formula & symmetry & system & method & remark & result & lab value \\
\hline
Co$_3$Fe$_{13}$ & P4/mmm & neutral vacancy on the Fe sublattice (site 1 of 4), simulation box of 32 atoms & BEEF-vdW & - & mean density of states in a window of roughly ±0.4 eV centred on E$_F$ 0.719 states/eV per atom; spin polarization near the Fermi level -19.15 %; max. atomic spin moment m$_s$ 2.691 Bohr magnetons & - \\
Fe2Co4CGe2 & I4/mmm & (101) surface, 12.4 Å film & DFT (r2SCAN) & - & magnetization M 0.94 μB/atom & - \\
SnSr$_2$O$_2$S$_2$ (010) surface & C2/m & 3.8 Å thin film & hybrid DFT (HSE06) & - & mean NN distance 2.181 Å; film thickness (nucleus to nucleus) 3.858 Å; minimum interatomic distance 1.966 Å & - \\
RuLi$_2$Br$_6$ & P-31m & 2D sheet, 1-layer slab & DFT (LDA) & - & vacuum work function 6.51 eV & - \\
tellurium trioxide & P6$_3$22 & Ta replacing Te, 1 in every 12 substituted & r²SCAN+D3(BJ)-ATM & - & calculated largest E$_g$ near the Fermi energy 1.120 eV; calculated energy gap between occupied and unoccupied states 0.000 eV & undoped TeO3 (VF3-type rhombohedral (phase I, beta-TeO3), R-3c): band gap 3.25 eV (powder) \\
Mg3Rh2Zn4 & C2/m & (100) surface, 12.5 Å film & r²SCAN+SOC & - & vacuum work function 3.80 eV & - \\
potassium μ-oxo-bis(pentachlororuthenate(IV)) & I4/mmm & Te replacing Cl (1-fold site), 1 in every 20 substituted & DFT-PBEsol & doubtful: it relaxed to a cell whose proportions differ from the given one's by over 8% & energy of substitution 2.63 eV & - \\
Ga$_4$Pt$_{13}$Y$_6$ & Im-3m & Ir replacing Pt (6-fold site), 1 in every 26 substituted & PET-MAD-S 1.6 (machine-learned potential) & - & energy of substitution 1.09 eV & - \\